First-principles data

1. TiGe2O6 (P-31m): LDA (VWN) calculated band-gap energy 2.07 eV
2. CoBa2SbO6 (Fm-3m): DFT-r2SCAN (remark: not the ground state; doubtful: the run may have ended in a false, metastable or unconverged electronic or spin state) average DOS within approximately ±0.2 eV of the Fermi level 0.569 states/eV per atom
3. Zn2MgO3 (P3m1), +1% biaxial strain in the (0001) plane: optB88-vdW calculated band-gap energy 1.44 eV [experiment: Zn2MgO3 (alloy, P63mc): band gap = 3.99 eV (film, optical transmission)]
4. Ir7Zr (Fm-3m): GFN1-xTB (tight binding) atomic volume 16.4 Å^3/atom
5. MgLaGa2 (P4/mmm): DFT-PBEsol average DOS within approximately ±0.2 eV of the Fermi level 0.457 states/eV per atom, polycrystalline shear modulus in the Voigt-Reuss-Hill approximation 38.12 GPa, Young's modulus (Voigt–Reuss–Hill average) 93.63 GPa, elastic modulus C11 98.76 GPa, elastic modulus C12 19.71 GPa, elastic modulus C13 44.77 GPa
6. Al3NiIr2Ti3 (P-62m), +4.5% biaxial strain in the (0001) plane, other dimensions held: DFT-r2SCAN calculated band-gap energy 0.00 eV
7. GaCo2Hf (Fm-3m), -2% uniaxial strain along [111]: DFT-r2SCAN calculated band-gap energy 0.00 eV
8. Ti2HfN2 (Immm), at 10 GPa: DFT-r2SCAN atomic volume 11.8 Å^3/atom
9. AlNi2Zr (P6_3/mmc): DFT (LDA) atomic volume 13.9 Å^3/atom
10. Mg2Al3InO8 (Cm): DFT-PBEsol (remark: doubtful) hole effective mass m_h* harmonically averaged over directions 1.808 m0
11. LaFeSi3 (I4mm): DFT-r2SCAN heat of formation -0.47 eV per atom
12. L12 Ni3Cr, +1% uniaxial strain along [001]: WC average DOS within approximately ±0.2 eV of the Fermi level 1.182 states/eV per atom, ⟨v_F⟩ 2.055 10⁵ m/s, degree of spin polarisation around E_F 77.09 %, max. atomic spin moment m_s 2.287 Bohr magnetons
13. Zn4SSe2Te (I-42m), -3% uniaxial strain along [001]: DFT (LDA) total energy per atom referenced to zero strain 3.337 meV/atom, tension-positive uniaxial stress -1.487 GPa
14. GaScO3 (P6_3/mmc): DFT-HSE06 atomic volume 11.0 Å^3/atom
15. Al3NiRu2 (P4/mmm): DFT-r2SCAN ρ(300 K) 9.8 μΩ·cm
16. CaAgSeCl (R-3m), +3% biaxial strain in the (0001) plane, other dimensions held: rVV10 (remark: without LO-TO splitting) highest phonon wavenumber at q = 0 (without LO–TO splitting) 224 cm^-1